Computed values

NNbTa in Cm, monoclinic was studied in MACE-MPA-0 (machine-learned potential), where its Voigt–Reuss–Hill shear modulus equals 98.57 GPa, its Hill-averaged Young's modulus equals 264.4 GPa, its isotropic Poisson ratio (VRH) equals 0.341, its polycrystalline longitudinal sound velocity equals 5.923 km/s, its shear sound speed (polycrystalline) equals 2.910 km/s and its Θ$_{D}$ (elastic) equals 406.7 K.
Within non-SCC DFTB (tight binding), 4H-CSi (relaxed at 12 GPa from form 1 of P63mc) is found to have a volume of 10 Å3/atom. When CSi (R3m) at ambient pressure is measured, the volume is 10.33 Å³/atom (diffraction).
Within HSE06@PBE, AgIO$_{4}$ in I$\bar{4}$2m, tetragonal (ε$_{biax}$ = +1.6% in the (001) plane) is found to have a calculated lowest direct bandgap of 2.448 eV.
Within GW (G0W0 from PBE), Al$_{2}$GaN$_{3}$ in P3m1, trigonal is found to have a calculated band gap of 4.2 eV. Experimentally, Al2GaN3 (alloy, P63mc) has a band gap of 4.87 eV (film, optical transmittance and reflectance).
Within GGA-PBE, N$_{4}$TaW$_{3}$ in Amm2, orthorhombic (+2% biaxial strain in (001), no Poisson relaxation) is found to have a ⟨d$_{NN}$⟩ of 2.229 Å, a distance from nitrogen to the closest atom in its first coordination shell of 2.216 Å and a longest N bond length in the first coordination shell of 2.274 Å.
HfS$_{8}$Zr$_{3}$ in P$\bar{4}$m2, tetragonal was studied in SevenNet-0 (machine-learned potential) (remark: without LO-TO splitting), where its maximum zone-center phonon frequency (no LO-TO splitting) equals 317 1/cm.
Within GGA-PBEsol, C$_{2}$HfNb in P4/mmm, tetragonal is found to have a density of electronic states g(E) within roughly 0.2 eV on either side of the Fermi level of 0.304 states/eV per atom and an avg. Fermi velocity v$_{F}$ of 6.931 10⁵ m/s.
CdO$_{8}$W$_{2}$Zn in P2, monoclinic (ε$_{biax}$ = +3% in the (100) plane) was studied in mBJ, where its calculated lowest direct bandgap equals 3.865 eV.
Within MACE-MPA-0 (machine-learned potential), Au$_{10}$BiSn in C2, monoclinic is found to have a volume of 20 Å3/atom.
Within revPBE, CGeSi$_{2}$ in P1, triclinic is found to have a calculated band gap of 0.0 eV.
HfZr3N4 in Cmmm (+0.8% biaxial strain in the (010) plane) was studied in GGA-PBEsol, where its density of electronic states g(E) within roughly 0.2 eV on either side of the Fermi level equals 0.324 states/eV per atom, its ΔE vs. the undeformed cell equals 3.114 meV atom⁻¹ and its avg. in-plane stress (+ = tension) equals 5.112 GPa.
O$_{2}$Sn in C2/c, monoclinic was studied in GGA-PBEsol (remark: doubtful), where its hole effective mass m$_{h}$* harmonically averaged over directions equals 1.458 m₀.
Within rev-vdW-DF2, AlBN$_{2}$ in P3m1, trigonal is found to have a volume of 8 Å3/atom.
MgAl3 in Cmmm was studied in GGA-PBEsol, where its volume equals 18 Å3/atom.
BaPbSn2O6 in P4/mmm (-1.6% uniaxial strain along [110]) was studied in HSE06@PBE, where its calculated lowest direct bandgap equals 3.585 eV.
Within WC, simple cubic As is found to have a density of electronic states g(E) within roughly 0.2 eV on either side of the Fermi level of 0.414 states/eV per atom.
Mg$_{4}$O$_{7}$Zn$_{3}$ in R3m, rhombohedral was studied in PBEsol+D3, where its hole effective mass m$_{h}$* harmonically averaged over directions equals 1.235 m₀.
CGeSi$_{4}$Sn$_{2}$ in Cm, monoclinic (ε$_{biax}$ = +0.75% in the (001) plane) was studied in revPBE+D3(BJ), where its calculated band gap equals 0.0 eV.
FeGa$_{3}$Ho$_{8}$ in P6$_{3}$mc, hexagonal was studied in GGA-PBE (remark: 4f levels left out), where its calculated band gap on the k-point mesh, which may exceed the true gap (0 if below 0.1 eV) equals 0.00 eV.
Hf$_{5}$N$_{5}$O$_{2}$ in C2/m, monoclinic was studied in GGA-PBE, where its volume equals 12 Å3/atom.
Within MACE-MPA-0 (machine-learned potential), GeO$_{4}$Si in Cmmm, orthorhombic is found to have a volume of 9 Å3/atom.
monoclinic O$_{2}$Zr in P2$_{1}$/c, monoclinic was studied in r²SCAN, where its energy relative to the fluorite phase equals -56.16 meV atom⁻¹.
InScO3 in R32 was studied in GGA-PBEsol (remark: without LO-TO splitting), where its maximum zone-center phonon frequency (no LO-TO splitting) equals 604 1/cm.
β-MnNi was studied in GGA-PBEsol (remark: not the ground state), where its net spin moment equals 0.0 μ_B/atom.
Within SCAN, HgMgTe$_{3}$Zn in Imm2, orthorhombic (ε$_{biax}$ = -2% in the (001) plane) is found to have an electron effective mass of 0.08 m₀.
S$_{8}$Sn$_{3}$Ti in Cmmm, orthorhombic (pressure: 1.5 GPa) was studied in r²SCAN, where its volume equals 22 Å3/atom.
Within MACE-MPA-0 (machine-learned potential), BInPSb in R3m, rhombohedral (pressure: 1.5 GPa) is found to have a lowest zone-center optical phonon frequency (negative if imaginary) of 64.41 1/cm.
Within GGA-PBEsol, HfO$_{8}$Sn$_{3}$ in C222, orthorhombic (using the HfTi$_{3}$O$_{8}$ cell parameters) (remark: without LO-TO splitting) is found to have a maximum zone-center phonon frequency (no LO-TO splitting) of 944 1/cm.
Within GGA-PBE, t-HfO$_{2}$ (ε$_{biax}$ = -2% in the (001) plane) is found to have a ΔE vs. the undeformed cell of 16.40 meV atom⁻¹ and an avg. in-plane stress (+ = tension) of -12.22 GPa.
Within PET-OMAD-S (machine-learned potential), C$_{2}$SiTi in P3m1, trigonal (ε$_{biax}$ = -0.8% in the (0001) plane) is found to have a ΔE vs. the undeformed cell of 1.668 meV atom⁻¹ and an avg. in-plane stress (+ = tension) of -2.948 GPa.
Ca$_{2}$O$_{6}$TiZr in P4/mmm, tetragonal was studied in rigid-ion Morse (force field), where its incompressibility equals 181 GPa.
Within GGA-PBE, AsBi$_{4}$BrO$_{4}$ in C2/m, monoclinic (ε = -3% along [100], all other strain components zero) is found to have a ΔE vs. the undeformed cell of 6.260 meV atom⁻¹ and a longitudinal stress in uniaxial tension (+) or compression (−) of -3.305 GPa.